Calculated properties

In4AgNi3Co3Pd (space group Pm) by DFT-r2SCAN (remark: doubtful) → atomic volume 17 Å3/atom
Mo6W (space group R-3) by SevenNet-0 (machine-learned potential) → atomic volume 16 Å3/atom
ordered ZnTe0.75Se0.25 (space group P-43m) by DFT-PBE → atomic volume 28 Å3/atom
PbSiC2 (space group P3m1) by DFT-PBEsol → atomic volume 14 Å3/atom
Ni2CaAs2 (space group I4/mmm) by DFT-PBE → atomic volume 17 Å3/atom
FeSi-type RuSi by DFT-PBE → atomic volume 13 Å3/atom
face-centered cubic Pd by SevenNet-l3i5 (machine-learned potential) → atomic volume 15 Å3/atom; vs experiment: volume 14.75 Å³/atom (diffraction)
R8 Sn by DFT-PBEsol → atomic volume 30 Å3/atom; vs experiment: Sn (I41/amd): volume 27.05 Å³/atom (diffraction)
ZrB12 (space group Fm-3m) by PET-OMAD-S (machine-learned potential) → atomic volume 8 Å3/atom; vs experiment: volume 7.82 Å³/atom (293 K, diffraction)
ordered Hf0.5Zr0.5Cl3 (space group P-31m) by PBE+D3(BJ) → atomic volume 26 Å3/atom
ordered PbS0.8Te0.2 (space group I4/m) by PET-OMat-S (machine-learned potential) → atomic volume 29 Å3/atom
hcp Rh (space group P63/mmc) by DFT-PBEsol → atomic volume 14 Å3/atom; vs experiment: Rh (Fm-3m): volume 13.75 Å³/atom (diffraction)
Si4Ge2CSn (space group P3m1) by GFN1-xTB (tight binding) → atomic volume 20 Å3/atom
ordered CuS0.5Te0.5 (space group P4mm) by PBE+D3(BJ) → atomic volume 18 Å3/atom
ordered K2AgAs0.5P0.5 (space group Amm2) by PET-OMAD-S (machine-learned potential) → atomic volume 28 Å3/atom
Ag10SbPS8 (space group Cm) by DFT-PBEsol → atomic volume 20 Å3/atom
ZnBaOS (space group Cmcm) by SevenNet-l3i5 (machine-learned potential) → atomic volume 20 Å3/atom; vs experiment: volume 19.47 Å³/atom (240 K, diffraction)
Be4Ag3LiP4 (space group I4mm) by DFT-PBE → atomic volume 14 Å3/atom
bcc Fe (space group Im-3m) by DFT-PBE → atomic volume 11 Å3/atom; vs experiment: volume 11.64 Å³/atom (10 K, diffraction)
AlGaNP (space group P3m1) by PET-OMat-S (machine-learned potential) → atomic volume 16 Å3/atom
Cd3SeTe2 (space group Imm2) by SevenNet-l3i5 (machine-learned potential) → atomic volume 34 Å3/atom
FeCrAs (space group P4/nmm) by AM05 (remark: doubtful) → atomic volume 12 Å3/atom
AlMnNi2 (space group P4/mmm) by SevenNet-l3i5 (machine-learned potential) → atomic volume 12 Å3/atom
AlInSe3 (space group Cc) by RPBE+D3 → atomic volume 27 Å3/atom